Calculated properties

Task: estimate the MACE-MPA-0+D3(BJ) (machine-learned potential) result for HfSiO4 (hafnium(IV) silicate) (Cmc2_1).
Answer: volume 23 Å³/atom
As measured, HfSiO4 (I41/amd) has a volume of 10.73 Å³/atom (diffraction).

Q: What does PET-OMat-S (machine-learned potential) give for SiSn (F-43m)?
A: The energy relative to the P-3m1 structure is -99.40 meV/atom.

Task: estimate the GGA-PBEsol result for beta-tritin tetranitride (P6_3/m).
Answer: bulk modulus 115 GPa
Experiment gives Sn3N4 (γ, spinel, Fd-3m) a bulk modulus of 149 GPa (equation of state).

Task: estimate the HSE06@PBE result for Sb2Se3 (diantimony triselenide) (Pnma) (uniaxial strain ∥ [010]: +0.75%).
Answer: computed band gap 1.2 eV
Measurements on unstrained Sb2Se3 (Pnma) find a band gap of 1.2 eV (300 K).

Q: What does GGA-PBEsol give for rocksalt sodium fluoride (P = 8 GPa)?
A: The volume is 11 Å³/atom.
In the lab, NaF (Fm-3m) at ambient pressure shows a volume of 12.49 Å³/atom (341 K, diffraction).

Q: What does r2SCAN meta-GGA give for Ag5In4Sn (Cm) (-2% isotropic strain within the (010) plane) (remark: doubtful)?
A: The energy relative to the unstrained cell is 3.473 meV/atom.

Task: estimate the MACE-MPA-0 (machine-learned potential) result for ZrGeSi2O8 (C2).
Answer: energy of formation -2.7 eV/atom

Q: What does GGA-PBE give for MoGaAs (I4mm) (+0.8% biaxial strain in the (110) plane)?
A: The computed band gap is 0.0 eV.

Task: estimate the GGA-PBE result for Sn3Ge5 (P3m1) (uniaxial strain ∥ [1-100]: -1%).
Answer: energy relative to the unstrained cell 0.719 meV/atom and uniaxial stress, positive in tension -0.804 GPa

Q: What does r2SCAN meta-GGA give for AgO (argentic oxide) (P4_2/mmc) (+1.6% biaxial strain parallel to (001), zero out-of-plane strain)?
A: The density of states within about 0.2 eV of the Fermi level is 0.433 states/eV per atom, the mean Fermi velocity is 3.611 10⁵ m/s, the energy relative to the unstrained cell is 4.558 meV/atom and the mean in-plane stress, positive in tension is 3.382 GPa.

Task: estimate the r2SCAN+D3(BJ) result for SnGeS3Se (Ima2) (+3% isotropic strain within the (001) plane).
Answer: computed band gap 0.2 eV

Task: estimate the r2SCAN+D3(BJ) result for Zr3TiSnAl3 (Pm) (remark: doubtful).
Answer: density of states at the Fermi level 0.514 states/eV per atom